crystal	space group	case	functional	computed band gap [eV]	measured
Hf1 S6 Ta1 Zr1	Cm	-	DFT (PBEsol)	0.00	-
ordered PbS0.5Se0.5	R-3m	(11-20) facet, t_film = 8.6 Å	revPBE	1.39	bulk PbS0.5Se0.5 (alloy, Fm-3m): band gap 0.33 eV (300 K)
ZnSnSb2	I-42d	(110) surface, 6.8 Å film	hybrid DFT (HSE06)	0.33	bulk ZnSnSb2 (chalcopyrite, I-42d): band gap 0.4 eV
Mo1 Pt3 S1 Se4 Te3	Pm	-	hybrid DFT (HSE06)	0.00	-
Ga1 Te1	R3m	freestanding sheet, 2-layer	HSE06@PBE	1.55	Ga1 Te1 (C2/m): band gap 1.67 eV (nanostructure, 4 layers, room-temperature photoluminescence peak)
Pd3Pt5Se8	P1	-	DFT-LDA	0.00	-
orthorhombic tridymite (SiO2)	C222_1	(110) facet, t_film = 4.3 Å	HSE06@PBE	7.41	bulk SiO2 (phase not stated): band gap 9.0 eV (300 K)
rock-salt TiC	Fm-3m	(110) surface, 9.2 Å film	vdW-DF2	0.00	-
As1 Sb1 Sr1 Zn2	P3m1	(11-20) facet, t_film = 4.3 Å	DFT (PBE)	1.47	-
ordered Mg0.5Zn0.5Se	R3m	(11-20) facet, t_film = 4.1 Å	HSE06@PBE	3.64	-
ordered Ge0.5Si0.5O2	P2_1/c	-	DFT (r2SCAN)	3.77	-
S1 Sn1	-	freestanding sheet	hybrid DFT (HSE06)	1.98	-
Hf2Zr2Se5S3	-	sheet	HSE06@PBE	1.41	-
YTaC2	R-3m	(11-20) surface, 6.5 Å film	DFT-LDA	0.00	-
ordered CdS0.25Se0.75	Cm	(010) facet, t_film = 8.7 Å	HSE06@PBE	2.33	-
ordered Ga0.25Al0.75N	Pmn2_1	(100) facet, t_film = 4.7 Å	DFT (PBE)	1.85	Ga0.25Al0.75N (alloy, wurtzite, P63mc): band gap 5.25 eV (film, 300 K, deep-UV photoluminescence)
ordered NiS0.5Se0.5	P-6m2	-	DFT (PBEsol)	0.00	-
Cd4 Mg2 S1 Se5	P3m1	-	DFT (PBE)	0.96	-
ordered PbTe0.25Se0.75	Pm-3m	-	DFT (r2SCAN)	0.52	-
TaNbW3	I4mm	(110) surface, 4.6 Å film	DFT (PBE)	0.00	-
Bi2 S2 Se1	Pm	-	PBE+D3(BJ)	0.49	-
ordered GaP0.4As0.4Sb0.2	I-4m2	(100) facet, t_film = 6.0 Å	DFT (PBE)	0.00	-
In3 Sn1	I4/mmm	-	revPBE	0.00	-
B8As4BiSb3	I-4m2	-	DFT (PBEsol)	0.76	-
InYAl2N4	P3m1	(11-20) surface, 6.8 Å film	DFT (PBE)	1.40	-
NaLiTaNbO6	R3	-	HSE06@PBE	5.05	-
zinc-blende BP	F-43m	(110) facet, t_film = 11.2 Å	r²SCAN+D3(BJ)	0.47	bulk BP (adamantine, F-43m): band gap 2.0 eV (300 K)
Bi1 I4 Li1	Imma	-	DFT (PBE)	1.69	-
1T-SnSSe	-	-	PBEsol+D3(BJ)	0.63	SnSSe (alloy, P-3m1): band gap 1.59 eV (nanostructure, diffuse reflectance)
Ge2 Ir1 Pt1	Pmn2_1	(100) facet, t_film = 5.5 Å	DFT-LDA	0.00	-
GaAlN2	P4/mmm	(110) surface, 10.3 Å film	DFT (PBEsol)	0.67	-
Nb1 O4 Ru1	Cmmm	(100) facet, t_film = 6.5 Å	DFT (PBEsol)	0.00	-